1. cubic Laves phase ZrFe2: optB86b-vdW volume 14.1 Å³ per atom; vs lab value: volume = 14.83 Å³/atom (diffraction)
2. rhombohedral bismuth telluride in R-3m, r2SCAN+rVV10 optimized structure: CAM-B3LYP computed band gap 2.87 eV; vs lab value: band gap = 0.13 eV (rhombohedral tetradymite, earlier experiments)
3. corundum-type Co4Nb2O9: HSE06+D3 (remark: D3 may have made this false) computed band gap 3.38 eV
4. rock-salt calcium oxide in Fm-3m, based on the r2SCAN crystal structure: r2SCAN with independent particles and HSE06's gap, at long wavelengths refractive index 1.82, birefringence 0.000; vs lab value: refractive index = 1.837 (single crystal, at 589 nm, 298 K)
5. RbPb2Cl5 in P21/c, on the r2SCAN+rVV10 structure: DD-r2SCANH with spin-orbit coupling computed least direct gap 5.10 eV; vs lab value: band gap = 4.83 eV (monoclinic)
6. monoclinic lanthanum calcium oxyborate in Cm: HSEsol elastic constant C33 167 GPa, elastic constant C44 34.5 GPa, elastic constant C66 47.0 GPa
7. cubic cobalt(II,III) oxide in Fd-3m: revPBE+D3 (remark: D3 may have made this false) volume 9.4 Å³ per atom; vs lab value: volume = 9.37 Å³/atom (diffraction)
8. thortveitite-type manganese pyrophosphate: DFT-PBEsol electronic permittivity 3.56
9. vaesite (nickel disulfide): PBE0 (remark: in its own antiferromagnetic order) magnetic moment 0.00 μB per atom
10. cubic GdPd3 in Pm-3m: BEEF-vdW (remark: in its own antiferromagnetic order) magnetic moment 0.00 μB per atom; vs lab value: saturation moment per atom = 1.75 μB (cubic AuCu3 type, 1.8 K, isothermal magnetisation)
11. SrFe12O19 in P63/mmc: DFT-PBEsol lattice constant a 5.574 Å, lattice constant c 21.884 Å; vs lab value: a = 5.78, c = 22.98 Å (diffraction)
12. orthorhombic iodine: revPBE (remark: it relaxed far from the starting structure) volume 76.6 Å³ per atom; vs lab value: volume = 42.63 Å³/atom (diffraction)
13. trigonal rubidium iron molybdate in P-3m1: PBE+U (remark: without LO-TO splitting) highest zone-center phonon 943 cm⁻¹
14. C15 ZrZn2 in Fd-3m: HSE06+D3 formation energy -0.37 eV per atom; vs lab value: formation enthalpy = -148 kJ/mol (298 K)
15. AlB2-type vanadium diboride: DFT (LDA) formation energy -0.81 eV per atom; vs lab value: formation enthalpy = -203.67 kJ/mol (298 K)
16. CsLaP4O12 in P21: PBE+D3 lattice constant a 7.268 Å, lattice constant b 9.343 Å, lattice constant c 8.876 Å, cell angle β 99.38 degrees